First-principles data

We ran r²SCAN+U on Li1 Mn1 O4 V1 [Cmcm, No. 63] (temperature: 300) (remark: without scattering by spins) and found that its phonon thermal conductivity κph in the direction where it is highest, from the Boltzmann equation with r2SCAN+U at room temperature is 6.95 W/m-K, its average κL at room temperature without isotope scattering (r2SCAN+U, phonon BTE) is 6.21 W/m-K, its κL along a at room temperature (BTE, r2SCAN+U) is 6.08 W/m-K, its b-axis lattice thermal conductivity κl at room temperature from Boltzmann transport theory at the r²SCAN+U level is 5.55 W/m-K and its phonon thermal conductivity in the c direction at room temperature from the BTE with r2SCAN+U force constants is 6.95 W/m-K.

When Be1 Te4 Zn3 [P-43m, No. 215] is calculated with r2SCAN, the ρ is 5.50 g/cc, the energy relative to competing phases is 12 meV per atom and the cohesive energy per atom is 2.69 eV per atom.

We ran r²SCAN+U on CuCrO4 (copper(II) chromate) [P-1, No. 2] and found that its phonon mean free path at 50% cumulative lattice thermal conductivity at room temperature (BTE, r2SCAN+U) is 19.8 nm and its relative weight of four-phonon processes in the scattering of heat-conducting phonons at room temperature (r2SCAN+U Boltzmann transport) is 13.9 %.

When IrTaO4 [I41md] is calculated with r2SCAN, the net spin moment is 0.00 μB per atom.

We ran r2SCAN on Hg2Ir2O7 [Fd-3m] and found that its volume per atom is 12.1 Å^3/atom.

We ran r2SCAN on B1 Co6 Ta2 [Fm-3m, No. 225] and found that its enthalpy of formation is -0.16 eV per atom.

When Al1 Cd1 Sb1 Te1 [Pmn21, No. 31] is calculated with a fit to the RPA's screening (on r²SCAN's bands), the inverse screening length μ is 1.12 Å⁻¹.

When the (121) facet of Co3 Ge5 Tb2 [Ibam, No. 72] is calculated with r2SCAN, the vacuum work function is 3.28 eV.

When SiS2 (silicon disulfide) [P21/c, No. 14] is calculated with HSE06, the calculated direct band gap is 4.35 eV.

When As4 S1 Sc5 [Immm, No. 71] is calculated with r2SCAN, the volume per atom is 20.0 Å^3/atom.

When marcasite ruthenium diphosphide is calculated with HSE06, the calculated band gap is 1.06 eV. In experiments on it, the optical gap is 0.8 eV (298 K).

When Sc3Se4 [Cmmm] is calculated with phonons alone in r²SCAN, at 300 K, the electron mean free path λ (300 K) is 9.2 nm and the resistivity due to electron-phonon scattering at room temperature is 28.57 μΩ·cm.

We ran r²SCAN+U on Fe1 Mg1 Mn1 O6 Ta1 [R3, No. 146] and found that its K0 is 179 GPa.

We ran r²SCAN with independent particles and HSE06's gap, at long wavelengths on SrGeTeO6 [P312] and found that its Δn(ω→0) in the IPA is 0.044 and its independent-particle refractive index in the long-wavelength limit is 1.77.

We ran Boltzmann equation in r²SCAN, with In's mass set to 45 on ordered Sc1.5In0.5N [P63/mmc, No. 194] (temperature: 300, mass of: In, mass: 45.0) and found that its mean phonon Γ/ω at room temperature (r2SCAN BTE, atomic mass of one species altered) is 0.73 %, its wave-like tunneling fraction of the lattice thermal conductivity at room temperature from the Boltzmann transport equation in r2SCAN with the mass of one element altered is 0.89 %, its 4-phonon to total scattering rate ratio τ_4ph⁻¹/τ_tot⁻¹ for heat-carrying modes with one element's mass rescaled (phonon BTE, r2SCAN, 300 K) is 7.1 % and its phonon MFP at 50% κL accumulation at room temperature from the r2SCAN BTE with the atomic mass of one element modified is 25.4 nm.

We ran r2SCAN on D022 niobium trialuminide [I4/mmm, No. 139] and found that its ρ is 4.58 g/cc, its cohesive energy per atom is 4.78 eV per atom and its density of states at the Fermi level is 0.132 per eV per atom. In the lab, NbAl3 (DO22, I4/mmm) shows a density of 4.5 g/cm³ (approximate).

We ran r2SCAN on Dy1 S3 Sc1 [Pnma, No. 62] and found that its lattice contribution to the thermal conductivity at room temperature, maximized over direction (Boltzmann equation, r2SCAN functional) is 2.26 W/m-K.

When N2 Ti3 [R-3c, No. 167] is calculated with r²SCAN, with independent particles, the extinction coefficient κ of the film at a wavelength of 365 nm is 2.32 and the 365 nm refractive index (RI) of the film is 2.25.

When O9 Ta3 Y1 [P21/m, No. 11] is calculated with G0W0 with spin-orbit coupling, the calculated band gap is 5.21 eV.

When Ga2 Lu3 Mn3 Si1 [P-62m, No. 189] is calculated with r2SCAN, the volume per atom is 18.8 Å^3/atom. In experiments on it, the volume is 18.78 Å³/atom (diffraction).

We ran HSE06, of the electrons alone, at long wavelengths on Sr2PbO4 (strontium orthoplumbate) [Cmce, No. 64] and found that its linear birefringence is 0.051 and its index of refraction (n) is 1.991.

We ran r2SCAN on α-potassium nitrate [Pnma, No. 62] and found that its ρ is 2.16 g/cc, its energy relative to competing phases is -144 meV per atom and its cohesive energy per atom is 3.89 eV per atom. In the lab, it shows a density of 2.1 g/cm³ (specific gravity) and a cohesive energy of 1804.1 kJ/mol (enthalpy of atomisation at 298 K).

When Ca3Bi2 (calcium bismuthide) [P-3m1, No. 164] is calculated with r²SCAN+rVV10, the net spin moment is 0.00 μB per atom.

We ran r²SCAN+rVV10 on As4 Cs6 Re1 [P63mc, No. 186] and found that its middle principal plasma frequency normalised by the highest is 0.49, its planar-surface αs is 76 %, its visible light transmission (VLT) at 10 nm film thickness is 67 %, its quasi-static Q_LSPR (−ε1/ε2) at 633 nm is 0.00, its reflectivity R(λ = 633 nm) is 16 % and its ΔR between polarizations at 633 nm is 4 points.